Simulation summary

HgCd3S2Se2 (Cm) by HSE06 → cell parameter a 7.382 Å, cell length b 4.261 Å, unit-cell parameter c 14.14 Å, ρ_calc 5.760 g/cm³, mean nearest-neighbor separation 2.593 Å, mean interatomic distance between mercury and its 4 nearest neighbouring atoms 2.627 Å
(001) tetragonal elemental rubidium surface (I4/mmm, No. 139), thickness t = 10.7 Å by MACE-MPA-0 (machine-learned potential) (remark: doubtful) → specific surface energy 0.05 J/m2
CaF2 (Fm-3m) by TM → cell volume per atom 13.5 Å³ per atom [measured: volume 13.50 Å³/atom (100 K, diffraction)]
(111) cubic VRu3 surface (Pm-3m, No. 221), thickness t = 13.0 Å by rMS-RPBEl (remark: doubtful: it includes the strain energy of another functional's geometry) → specific surface energy 2.40 J/m2
monoclinic Cu2Ag2TiTe4 (C2, No. 5) by optB88-vdW → alloy formation enthalpy from the I-42m parent compounds Cu4TiTe4 and Ag4TiTe4 -0.258 meV atom⁻¹
cubic TiVRhGa (F-43m, No. 216), Ag on the Rh site, 1 out of 8 by r2SCAN → substitution energy E_sub 3.29 eV
(101) tetragonal NiAlNO surface (P4/nmm, No. 129), thickness t = 15.6 Å by GAM → WF 4.08 eV
cubic KBaHgSb (F-43m, No. 216), neutral Ba on the K site, 32-atom cell, chemical potentials of the pure elements by r2SCAN+SOC (remark: doubtful: it includes the strain energy of another functional's geometry) → E_form -0.61 eV